DFT results

ordered CuIn₀.₂₅Ga₀.₇₅O₂ (P3̄m1, trigonal), (0001) biaxial strain, ε = -1.5% by PBE → a-axis lattice constant 3.057 Å, lattice parameter c 23.44 Å, crystal density 6.183 g cm⁻³, average nearest-neighbour interatomic distance 1.917 Å, min. Cu–1NN distance 1.865 Å, maximum first-shell bond length around copper 1.871 Å
ordered ZrS₁.₅Se₀.₅ (P3m1, trigonal) by LDA (remark: doubtful: the gap is so narrow that the bands may be inverted) → conduction-band effective mass 0.47 m_e
Co-Pt compound Co₃Pt (Pm3̄m, cubic), at 15 GPa by PBEsol → net spin moment 1.3 μB/atom
ordered W₀.₅Mo₀.₅O₃ (P4/n, tetragonal), (001) biaxial strain, ε = +1% by TPSS (remark: doubtful) → volume per atom 14 Å^3/atom
ordered Pt₂Ge₀.₂₅Si₀.₇₅ (P2/m, monoclinic) by PET-OMAD-S (machine-learned potential) → incompressibility 211 GPa
Mn-Pt-Ni compound Mn₂PtNi (Pmmm, orthorhombic) by r2SCAN → near-Fermi-level density of states (DOS, window half-width ≈ 0.2 eV) 0.281 states/eV per atom, ⟨v_F⟩ 7.308 10⁵ m/s, spin polarization P close to the Fermi level -2.99 %, maximum local spin moment 3.902 μB
TiHf3Se4Te4 (P3m1), on the lattice of TiPt3Se4Te4 by PBE+D3(BJ) → calculated energy gap 0.0 eV
ordered Zr₀.₅Ti₀.₅O₂ (I4̄m2, tetragonal), (001) biaxial strain, ε = +3% by PBE → volume per atom 13 Å^3/atom
ordered Mg₀.₆Cd₀.₄O (Immm, orthorhombic), (001) biaxial strain, ε = +1% by PBEsol → maximum first-shell bond length around cadmium 2.399 Å, relative change in the (001) interplanar spacing -0.726 %
O₄SiTi (F4̄3m, cubic) by PBE (remark: without LO-TO splitting) → highest-frequency Γ mode without LO–TO splitting 1052 cm⁻¹
HfNNbO₃ (P2₁, monoclinic), (001) biaxial strain, ε = -0.5% by SevenNet-l3i5 (machine-learned potential) → strain energy per atom 0.659 meV atom⁻¹, average in-plane normal stress (+ tensile, − compressive) -1.851 GPa
ordered Zr₀.₂₅Ti₀.₇₅Si (Pm, monoclinic), (100) biaxial strain, ε = +1.2% by PBE → maximum first-shell bond length around silicon 2.883 Å, relative change in the (100) interplanar spacing -0.615 %
ordered AlSe₀.₅S₀.₅, ultrathin sheet by HSE06@PBE (remark: doubtful) → conduction band minimum below the vacuum level 3.7 eV
C₅Ge₂Si₆Ta (R3m, rhombohedral) by rev-vdW-DF2 → volume per atom 14 Å^3/atom
LiBiPb₂O₆ (lithium bismuth lead oxide) (R3, rhombohedral), (0001) biaxial strain, ε = -0.5% by vdW-DF-C09 → strain energy per atom 0.390 meV atom⁻¹, average in-plane normal stress (+ tensile, − compressive) -0.875 GPa
CNa₆S (P6̄m2, hexagonal) by PET-OMat-S (machine-learned potential) → heat of formation 0.1 eV/atom
ordered Hf₀.₅Zr₀.₅GeO₄ (I4̄, tetragonal) by PBEsol (remark: doubtful) → hole eff. mass (directional harmonic avg.) 1.443 m_e
CdHgZn2S4 (P3m1), -1.2% biaxial strain in the (0001) plane by PBEsol → a-axis lattice constant 3.897 Å, lattice parameter c 13.22 Å, crystal density 5.463 g cm⁻³, average nearest-neighbour interatomic distance 2.367 Å, min. Hg–1NN distance 2.497 Å, maximum first-shell bond length around mercury 2.510 Å
ScCr2 (P63/mmc) by PET-OMat-S (machine-learned potential) (remark: without LO-TO splitting) → highest-frequency Γ mode without LO–TO splitting 290 cm⁻¹
BaZrO₃ (barium zirconium oxide) (I4/mcm, tetragonal) by PBEsol → conduction-band effective mass 0.52 m_e
Pd4Al3Sn (R3) by PET-MAD-S 1.6 (machine-learned potential) → lowest zone-center optical phonon frequency (negative if imaginary) 100.7 cm⁻¹
CdN₂Si (R3m, rhombohedral), constrained to the ZnSiN₂ lattice by HSE06 → calculated minimum direct band gap 1.266 eV
hexagonal SZn, (101̄0) in-plane biaxial strain of +1.5%, no out-of-plane cell relaxation by SCAN → hole eff. mass (directional harmonic avg.) 0.506 m_e, strain energy per atom 4.264 meV atom⁻¹, average in-plane normal stress (+ tensile, − compressive) 2.742 GPa [expt.: unstrained SZn (P63mc): hole mass 0.49 m_e (in the basal plane, top)]
FeCoB₂ (iron cobalt boride) (P2₁/m, monoclinic) by r2SCAN → net spin moment 0.3 μB/atom
In5GaSe5S (P3m1), +3% uniaxial strain along [1-100], other dimensions held by PBE+D3(BJ) (remark: doubtful: the gap is so narrow that the bands may be crossed or inverted) → calculated energy gap 0.1 eV
cubic SrF2 (Fm-3m) by GW (G0W0 from PBE) → calculated minimum direct band gap 10.34 eV
InN (indium nitride) (P6₃/mmc, hexagonal) by LDA → volume per atom 13 Å^3/atom [expt.: InN (P63mc): volume 15.39 Å³/atom (diffraction)]
ordered Na₀.₅Li₀.₅NbO₃ (R3, rhombohedral), at 2 GPa by GLLB-SC → hole eff. mass (directional harmonic avg.) 2.950 m_e
C₂SiZr (R3m, rhombohedral) by WC → conduction-band effective mass 0.49 m_e
ScGaAl₂O₆ (scandium gallium aluminum oxide) (R3, rhombohedral), (0001) biaxial strain, ε = +3% by CHGNet 0.3.0 (machine-learned potential) → lowest zone-center optical phonon frequency (negative if imaginary) 166.2 cm⁻¹
Fe₃ZnC (iron zinc carbide) (Pm3̄m, cubic) by WC → near-Fermi-level density of states (DOS, window half-width ≈ 0.2 eV) 0.698 states/eV per atom, spin polarization P close to the Fermi level -69.53 %, maximum local spin moment 1.421 μB
Ba₄Ti₃O₁₀ (barium titanium oxide) (Cmce, orthorhombic), uniaxial strain ∥ [010]: -2.25%, transverse dimensions constant by PBEsol → average nearest-neighbour interatomic distance 2.148 Å, min. Ba–1NN distance 2.733 Å, maximum first-shell bond length around barium 2.827 Å